PET-OMat-S (machine-learned potential) predicts that the (010) surface plane of orthorhombic VCoSi (space group #62) (t_film = 3.5 Å) has a surface energy of 2.46 J/m^2. PBE+D3 predicts that the (010) surface plane of orthorhombic SnSiGe2 (space group #42) (14.8 Å film with H-terminated surfaces) has an E_vac − E_VBM of 4.42 eV. LDA predicts that a two-dimensional structure of rhombohedral GeBi2Te4 (space group #166) (thickness 1 layer) has an EA of 4.30 eV. PBE gives the (111) surface plane of cubic manganese (space group #225) (t_film = 6.1 Å) (remark: doubtful) a calculated band gap E_g of 0.00 eV. In experiments on bulk Mn (β, P4132), the band gap is 0 eV (metallic, no gap). PBEsol predicts that the (110) surface of Fe2PtPd (space group Pmmm) (6.5 Å film) has a surface energy of 2.05 J/m^2. PBE gives cubic vanadium carbide a density of states within about 0.2 eV of the Fermi energy of 0.546 states/eV per atom and a mean Fermi speed of 4.778 10⁵ m/s. PBE gives the (110) surface plane of orthorhombic TiSnS4 (space group #74) (t_film = 5.1 Å) an EA of 5.17 eV. r2SCAN predicts that hexagonal RbSn2AsBr2 (space group #187) has a unit-cell parameter a of 4.257 Å and a c of 12.38 Å. r2SCAN gives monoclinic Y3LuO6 (space group #8) a low-frequency dielectric constant of 19.2. HSE06@PBE gives the Se(S)× defect (site 3 of 4) in trigonal WSSe (space group #156) (periodic cell with 36 atoms) a calculated largest E_g near the Fermi energy of 1.118 eV and a calculated energy of the lowest unoccupied state relative to the highest occupied state of 1.118 eV. When WSSe (P3m1) is measured, the optical gap is 1.89 eV (film, 1 layer, 4 K, reflectance contrast and photoluminescence). PBEsol gives the (11-20) surface plane of trigonal In2ScAlAs4 (space group #156) (t_film = 8.4 Å) a calculated min. direct gap of 1.214 eV. PBEsol gives orthorhombic Ca12Bi2PSb3O3 (space group #42) a P–neighbour distance averaged over the 9 closest atoms of 3.126 Å.